α-germanium selenide (Pnma), neutral selenium vacancy (V$_{Se}$), Se-rich limit by r2SCAN+D4 -> E$_{form}$ 2.21 eV
ordered RuSn$_{0.25}$Ge$_{0.5}$Si$_{0.25}$(1$\bar{1}$1) (P1) by DFT (r2SCAN) -> surface energy σ 1.77 J m⁻²
BaFe2Se3 (Pm) by hybrid DFT (HSE06) -> calculated band gap 1.97 eV [expt.: BaFe2Se3 (Pnma): band gap = 0.25 eV (single crystal, 300 K, optical conductivity onset from reflectivity)]
LaPd5Hg4 (Cmmm) by DFT (r2SCAN) -> magnetization M 0.00 Bohr magnetons per atom
Na$_{2}$CdOsN$_{4}$ (I$\bar{4}$2m), face: (0 0 1) by DFT (r2SCAN) -> Wulff-averaged surface energy 0.68 J m⁻², area fraction of the dominant facet family in the Wulff shape 70 %, degree of flatness of the equilibrium particle shape 1, elongation of the crystal's equilibrium form 1.1, sphericity of the Wulff shape 0.92, formation energy of a 5 nm nanoparticle 0.123 eV atom⁻¹
smithite (AgAsS$_{2}$) by r2SCAN+rVV10 -> ΔH$_{f}$ -0.12 eV atom⁻¹
Tl$_{3}$Y$_{3}$WO$_{12}$ (R3) by hybrid DFT (HSE06) -> calculated smallest direct band-gap energy E$_{g}$,dir 3.48 eV
Y$_{5}$TaWO$_{12}$(02$\bar{1}$) (P$\bar{1}$) by DFT (r2SCAN) -> surface energy σ 1.27 J m⁻²
CuPt$_{3}$O$_{4}$ (Pmmm) by DFT (r2SCAN) -> V/N 12.4 A^3/atom
In$_{4}$Ga$_{3}$O$_{9}$(AsO$_{4}$) (R$\bar{3}$) by r2SCAN+rVV10 -> K$_{0}$ 175 GPa
Pd$_{2}$Cu$_{8}$Be$_{9}$Pb (P4/nmm) by DFT (r2SCAN) -> volumetric mass density 7.45 g/cm³, cohesive energy 3.97 eV atom⁻¹, Fermi-level density of states 0.247 per eV per atom
Cd$_{2}$O(OH)F (R$\bar{3}$m) by HSE06+D3 -> calculated band gap 2.41 eV
Na$_{7}$CuCl$_{8}$ (Fm$\bar{3}$m) by r2SCAN+rVV10 -> V/N 20.7 A^3/atom
V$_{2}$OF$_{8}$ (P$\bar{1}$) by r2SCAN+U+rVV10 -> ΔH$_{f}$ -2.74 eV atom⁻¹
NaHgVO$_{4}$ (Imma), compare: mixture by RPBE -> volume V from the Hammer–Hansen–Nørskov functional (RPBE) 15.60 A^3/atom, ΔE$_{f}$ (RPBE) -1.554 eV atom⁻¹
K$_{2}$Cd$_{3}$Te$_{4}$ (Pm) by r2SCAN+rVV10 -> V/N 34.7 A^3/atom
Cs$_{2}$SnF$_{4}$ (Aea2), spin polarization neglected by DFT (r2SCAN) -> V/N 25.4 A^3/atom
La$_{3}$Tl (Pm$\bar{3}$m) by DFT (r2SCAN) -> modulus of elasticity in shear 22 GPa, modulus of elasticity 55 GPa
pyrochlore Pb$_{2}$Pr$_{2}$O$_{7}$, neutral oxygen vacancy (V$_{O}$) by DFT (r2SCAN) (remark: 4f moments left out) -> total magnetic moment difference (cell with one vacancy minus perfect cell) 0.00 μ_B
Rb$_{4}$Sr$_{2}$ZrNbO$_{7}$N (Pc) by an estimate of Ce³⁺'s light (r2SCAN+U ΔSCF and a learned potential's force constants) -> estimated Ce³⁺ Stokes shift 0.41 eV, estimated FWHM of each of the two Ce³⁺ emission bands at 300 K 263 meV
Y$_{2}$RuO$_{6}$ (P2$_{1}$/c), neutral ruthenium vacancy (V$_{Ru}$) by DFT (r2SCAN) -> total magnetic moment difference (cell with one vacancy minus perfect cell) 3.99 μ_B
MgNi$_{2}$ (Fd$\bar{3}$m) by DFT (r2SCAN) -> modulus of elasticity in shear 72 GPa, modulus of elasticity 183 GPa
Bi2MoO6 (P21) by r2SCAN+rVV10 -> energy of exfoliation 42.7 meV/Å², exfoliation energy excluding the vdW contribution 25.5 meV/Å²
La$_{4}$CuAl$_{3}$O$_{12}$ (P2$_{1}$/c), neutral oxygen vacancy (V$_{O}$) by DFT (r2SCAN) -> total magnetic moment difference (cell with one vacancy minus perfect cell) 0.00 μ_B
Ti12O23(O2) (Cm), gap: HSE06, wavelength: 589, thickness: 500 by DFT (r2SCAN) -> calculated Kane parameter E$_{p}$ for the transition across the lowest direct bandgap 0.00 eV
KSr2Y2Ge2O8(AsO4) (Ibca), Ga on Ge's site by the study of a defect (r2SCAN, against HSE06's band edges, with one trapped carrier's self-interaction removed) -> formation energy of the dopant with the Fermi level at midgap 0.88 eV
HfIrZn(001) (Cmcm) by DFT (r2SCAN) -> work function φ 4.23 eV
Zn$_{2}$InNbN$_{4}$ (I$\bar{4}$2m) by r2SCAN+rVV10 -> K$_{0}$ 160 GPa
SrCa3Lu8O16 (P-4m2), (103) surface by DFT (r2SCAN) (remark: may be polar) -> surface energy σ 1.45 J m⁻²
Ni$_{2}$Pt$_{9}$CuZn$_{3}$Al(011) (Pmmm) by DFT (r2SCAN) (remark: on the NiPt5ZnAl side of (011), O next to Al, H to Pt) -> r2SCAN H$_{2}$O* dissociation barrier 0.51 eV, DFT-r2SCAN transition-state energy for bond cleavage in H$_{2}$O -0.11 eV
KCu$_{3}$Ni$_{3}$Sc(P$_{2}$O$_{7}$)$_{4}$ (P1) by r2SCAN+U -> site magnetic moment (max.) 1.75 μ_B, magnetisation μ$_{0M}$ 0.00 T, ferromagnetic stabilization energy relative to the lowest competing magnetic order -5 meV per magnetic atom
CsHf4Zr2N7 (R-3m) by DFT (r2SCAN) -> volumetric mass density 10.07 g/cm³, ΔE vs. competing phases 60 meV atom⁻¹, cohesive energy 6.79 eV atom⁻¹, Fermi-level density of states 0.21 per eV per atom